Simulation summary

Crystal  Symmetry  System  Functional  Remark  Result  lab value
C49 titanium disilicide  -  -  r2SCAN  -  DOS within ~0.4 eV of EF 0.264 states/eV per atom  -
Hf₈C₅  R-3m, No. 166  neutral hydrogen at an interstitial site, periodic cell with 26 atoms  r2SCAN+rVV10  doubtful: the average over energy may be far from the value at the Fermi level itself, and can even change the other way  DOS within ~0.4 eV of EF 0.343 states/eV per atom  -
TaNbC2  P-6m2  P substituting for C (next to 3 Nb and 2 Ta), 1 in 16  PBE  -  DOS within ~0.4 eV of EF 0.416 states/eV per atom  -
manganese metastannate  R3c, No. 161  -  PBEsol  doubtful  DOS within ~0.4 eV of EF 0.095 states/eV per atom  -
Ta₂MoReS₈  Cm, No. 8  -  r2SCAN+rVV10  doubtful  DOS within ~0.4 eV of EF 0.236 states/eV per atom  -
nickel  Fm-3m, No. 225  -  PBE  -  DOS within ~0.4 eV of EF 1.490 states/eV per atom; spin polarization near EF -66.33 %; largest local magnetic moment (spin contribution) 0.664 μ_B; isotropically averaged Drude plasma energy 7.226 eV; ⟨ρλ⟩ (orientational average) 3.985 10⁻¹⁶ Ω m²  ordered moment = 0.6 μB (for Ni, reduced to saturation at 0 K), plasma energy = 4.88 eV (Drude fit by eye to infrared optical constants); Ni (Fm-3m): product of resistivity and mean free path = 18.3 10⁻¹⁶ Ω m² (film, 295 K, by Fuchs' model, Fuchs-Sondheimer fit of resistivity against thickness)
TaMoS₃Te  P3m1, No. 156  neutral antisite tellurium on the molybdenum sublattice, periodic cell with 24 atoms  optB88-vdW  -  DOS within ~0.4 eV of EF 0.478 states/eV per atom  -
InGaPSb  P3m1  Hg substituting for In, 1 in 9  PBE+D3(BJ)  -  DOS within ~0.4 eV of EF 0.186 states/eV per atom  -
LaIrSi₃  I4mm, No. 107  neutral antisite iridium on the silicon sublattice (5-fold site), periodic cell with 25 atoms  BLYP  -  DOS within ~0.4 eV of EF 0.352 states/eV per atom  -
Si₆Ge₅Sn  P3m1, No. 156  -  PW91  -  DOS within ~0.4 eV of EF 0.075 states/eV per atom  -
ordered Ge₀.₁₂₅Si₀.₈₇₅  R3, No. 146  neutral antisite germanium on the silicon sublattice (site 2 of 3), periodic cell with 32 atoms  LDA  -  DOS within ~0.4 eV of EF 0.129 states/eV per atom  -
TaWSi₄  Cmmm, No. 65  neutral antisite silicon on the tungsten sublattice, periodic cell with 36 atoms  PBEsol  -  DOS within ~0.4 eV of EF 0.246 states/eV per atom  -
TiOHCl  Pmm2, No. 25  -  PBE  -  DOS within ~0.4 eV of EF 0.374 states/eV per atom; spin polarization near EF 8.59 %; largest local magnetic moment (spin contribution) 1.417 μ_B  -
ordered Zr₀.₅Ti₀.₅AlSb  F222, No. 22  -  PBE  -  DOS within ~0.4 eV of EF 0.472 states/eV per atom  -
Co₃Ni₄Cu  P3m1, No. 156  palladium-for-nickel substitution (site 4 of 4), x_Pd = 25%  PBEsol  -  DOS within ~0.4 eV of EF 1.125 states/eV per atom; spin polarization near EF -65.86 %; total spin moment ms of the cell 7.221 μ_B; largest local magnetic moment (spin contribution) 1.775 μ_B  -
Zr5Al2C3  C2/m  neutral C vacancy (site 1 of 2), 30-atom cell  r2SCAN+D3(BJ)-ATM  -  DOS within ~0.4 eV of EF 0.380 states/eV per atom  -
Cu₃Se₂  Cmm2, No. 35  bromine-for-selenium substitution (8-fold site), site fraction 1/12  LDA  -  DOS within ~0.4 eV of EF 0.437 states/eV per atom  -
Heusler MnFe2Al  Fm-3m  -  AM05  not the ground state  DOS within ~0.4 eV of EF 0.917 states/eV per atom; spin polarization near EF 73.59 %; largest local magnetic moment (spin contribution) 2.230 μ_B  -
ordered Sn₀.₂₅Si₀.₂₅Ge₀.₅  P-4m2, No. 115  gallium-for-silicon substitution, x_Ga = 25%  PBE  -  DOS within ~0.4 eV of EF 0.192 states/eV per atom  -
TiVO₄  I-4m2, No. 119  -  MS2  -  DOS within ~0.4 eV of EF 0.427 states/eV per atom; spin polarization near EF 99.60 %; largest local magnetic moment (spin contribution) 1.058 μ_B  -
tungsten dioxide  P2₁/c, No. 14  -  optB88-vdW  -  DOS within ~0.4 eV of EF 0.227 states/eV per atom  -
NbWMo₂Se₈  P-6m2, No. 187  -  LDA  -  DOS within ~0.4 eV of EF 0.241 states/eV per atom  -
Mn3CuAs2  P4mm  P substituting for As (next to 4 Cu and 5 Mn), 12.5% P  PBEsol  -  DOS within ~0.4 eV of EF 0.627 states/eV per atom; spin polarization near EF -28.95 %; total spin moment ms of the cell 26.26 μ_B; largest local magnetic moment (spin contribution) 3.135 μ_B  -
NbPdSi  Pnma, No. 62  -  PBE  -  DOS within ~0.4 eV of EF 0.584 states/eV per atom  -
CoZnO₂  P-4m2, No. 115  neutral oxygen self-interstitial, periodic cell with 32 atoms  vdW-DF-cx  -  DOS within ~0.4 eV of EF 0.500 states/eV per atom; total spin moment ms of the cell 0.000 μ_B; largest local magnetic moment (spin contribution) 2.258 μ_B  -
Hf₂NbZr₃Zn₆  Cmm2, No. 35  -  PBE  -  DOS within ~0.4 eV of EF 0.689 states/eV per atom; mixing energy relative to HfZrZn₂ and NbZrZn₂ in the P4mm structure 0.613 meV/atom  -
TaMoSe₂Te₂  P3m1, No. 156  neutral hydrogen at an interstitial site, periodic cell with 24 atoms  rev-vdW-DF2  -  DOS within ~0.4 eV of EF 0.314 states/eV per atom  -
spinel AgIn₅S₈  -  zinc-for-indium substitution (6-fold site), x_Zn = 10%  LDA  -  DOS within ~0.4 eV of EF 0.194 states/eV per atom  -
1T-NiTe2  P-3m1  neutral Te-on-Ni antisite, 27-atom cell  PW91  -  DOS within ~0.4 eV of EF 0.543 states/eV per atom  -
Hf2TiCN2  I4mm  -  r2SCAN  -  DOS within ~0.4 eV of EF 0.286 states/eV per atom  -
Y3Ag2AuMg3  Amm2  -  AM05  -  DOS within ~0.4 eV of EF 0.867 states/eV per atom  -
GeSb2Te4  R-3m  Bi substituting for Sb, 1 in 8  LDA  -  DOS within ~0.4 eV of EF 0.420 states/eV per atom  -